PBEsol run on Hf3Si3N8 [R3], C substituting for N (next to 3 Si), 1 in 16 finished: a = 9.202 Å, length of lattice vector c = 6.635 Å, average distance from the impurity site to the 3 nearest atoms = 1.878 Å, relative change in mean atomic volume = 1.040 %
r2SCAN+D3(BJ) run on ScAgP2S6 [P-31c, no. 163] finished: a = 6.151 Å, length of lattice vector c = 12.83 Å [experimental value: a = 6.174, c = 12.897 Å (diffraction)]
PBE+D3(BJ) run on Pb2BrI3 [P3m1] finished: a = 4.519 Å, length of lattice vector c = 13.63 Å
PBEsol run on GdY5 [Amm2, no. 38], Sc incorporated on the Gd sublattice, 25% Sc finished: a = 5.581 Å, length of lattice vector b = 3.579 Å, length of lattice vector c = 18.58 Å, average distance from the impurity site to the 12 nearest atoms = 3.494 Å, relative change in mean atomic volume = -0.995 %
PBE run on In5AlN6 [P3m1, no. 156], Pb incorporated on the In sublattice (site 1 of 5), 1 in 15 finished: a = 3.515 Å, length of lattice vector c = 17.21 Å, average distance from the impurity site to the 4 nearest atoms = 2.234 Å, relative change in mean atomic volume = 1.202 %
LDA run on LiAlC2O6 [R-3, no. 148], P incorporated on the O sublattice, 1 in 24 finished: a = 4.604 Å, length of lattice vector c = 15.26 Å, mean nearest-neighbor distance dNN of the dopant site = 1.723 Å, relative change in mean atomic volume = 10.09 %
PBEsol run on Li2TaNbO6 [R-3], W substituting for Nb, 1 in 4 finished: a = 5.167 Å, length of lattice vector c = 13.73 Å, average distance from the impurity site to the 6 nearest atoms = 1.934 Å, relative change in mean atomic volume = 0.056 %
PBEsol run on NiSi [Pmmn, no. 59] finished: a = 2.972 Å, length of lattice vector b = 3.267 Å, length of lattice vector c = 4.680 Å, density ρ = 6.341 g/cm3, mean nearest-neighbor separation = 2.335 Å, minimum interatomic distance = 2.335 Å [experimental value: a = 3.027 Å (powder XRD, on the paper's own axes); NiSi (B31 (MnP type), Pnma): density 5.86 g/cm³]
PBEsol run on CoF2 [P4_2/mnm, no. 136], Al incorporated on the Co sublattice, under -1.6% of biaxial strain in the (001) plane, 1 in 8 finished: a = 4.542 Å, length of lattice vector c = 3.198 Å, average distance from the impurity site to the 6 nearest atoms = 1.821 Å, relative change in mean atomic volume = -1.206 %
r2SCAN run on SnSi3CGe3 [Amm2, no. 38] finished: a = 3.838 Å, length of lattice vector b = 7.602 Å, length of lattice vector c = 10.86 Å, density ρ = 4.539 g/cm3, mean nearest-neighbor separation = 2.185 Å, average Si nearest-neighbor distance = 2.075 Å
PBE run on Mn2TiSnO6 [R3] finished: a = 5.285 Å, length of lattice vector c = 14.47 Å
PBEsol run on InGaAlP3 [C2], Ge substituting for Ga (site 1 of 2), 1 in 6 finished: a = 5.604 Å, length of lattice vector b = 16.76 Å, length of lattice vector c = 5.605 Å, average distance from the impurity site to the 4 nearest atoms = 2.401 Å, relative change in mean atomic volume = 0.354 %
PBEsol run on ordered CrP0.5As0.5 [Pmn2_1, no. 31] finished: a = 3.111 Å, length of lattice vector b = 5.463 Å, length of lattice vector c = 5.985 Å, density ρ = 6.852 g/cm3, mean nearest-neighbor separation = 2.317 Å, minimum interatomic distance = 2.274 Å
r2SCAN run on trirutile Li2TiF6, Bi incorporated on the Ti sublattice, 1 in 4 finished: a = 4.681 Å, length of lattice vector c = 9.045 Å, average distance from the impurity site to the 6 nearest atoms = 2.123 Å, relative change in mean atomic volume = 4.436 %
PBE run on Cu3Al [P4/mmm, no. 123], Sn incorporated on the Al sublattice, 1 in 8 finished: a = 3.746 Å, length of lattice vector c = 3.673 Å, average distance from the impurity site to the 12 nearest atoms = 2.698 Å, relative change in mean atomic volume = 1.976 %
r2SCAN run on Ga5AlN6 [P3m1, no. 156], Cd incorporated on the Ga sublattice (site 5 of 5), 1 in 20 finished: a = 3.180 Å, length of lattice vector c = 15.59 Å, average distance from the impurity site to the 4 nearest atoms = 2.148 Å, relative change in mean atomic volume = 1.458 %